Ge9Si5 (Imm2), P at the Ge position (P_Ge) (site 1 of 9), sublattice concentration 1/18 | SevenNet-l3i5 (machine-learned potential) | energy of substitution 0.2 eV
AgCdAlTe3 (Cm), Co at the Al position (Co_Al), sublattice concentration 1/6 | PBEsol | energy of substitution 2.0 eV
BaBiSe3 (P-1), neutral Se vacancy (4-fold site), 30-atom cell, from the pure elements | PET-OMat-S (machine-learned potential) | E_form 0.6 eV
Ti3Co2Pd2As4 (Pm), neutral Pd vacancy (V_Pd) (10-fold site), calculated in a cell of 33 atoms | PBEsol | density of states within about 0.4 eV of the Fermi energy 0.687 states/eV per atom
CsF2, (001) slab, ≈11 Å thick, F → Cl substitution at the outermost F sites | HSE06 | workfunction 6.1 eV
InGaZnO4 (R3m), Mn at the Zn position (Mn_Zn), sublattice concentration 1/4 | HLE16 | total spin magnetic moment of the cell 5 μ_B | highest spin magnetic moment among all atomic sites 4.628 μ_B
ramsdellite-type TiO2(100) surface, 14.1 Å thick film | r²SCAN | ionization potential (IP) 8.3 eV [experiment: TiO2 (anatase, I41/amd): ionisation energy 7.3 eV (valence band maximum relative to vacuum)]
Sc2AlSi2 (C2/m), Sb at the Si position (Sb_Si), sublattice concentration 1/12 | HSE06 | density of states within about 0.4 eV of the Fermi energy 0.351 states/eV per atom
IrSb2(001) surface (P21/c), 9.1 Å thick film | N12-SX | calculated energy band gap 0.0 eV [experiment: bulk IrSb2 (P21/c): band gap 0.98 eV (polycrystal, from high-temperature transport measurements)]
Sn2GeSi11 (Cm), In at the Sn position (In_Sn) (site 1 of 2), sublattice concentration 1/6 | HSE06 (remark: doubtful: it includes the strain energy of another functional's geometry) | energy of substitution 0.6 eV
IrN2 (P21/c), (010) surface, 7.3 Å film | HSE06 (remark: doubtful: it includes the strain energy of another functional's geometry) | E_surf 2.7 J/m2
La2GeBr2 (C2/m) | r2SCAN+D3(BJ) | calculated energy band gap 0.6 eV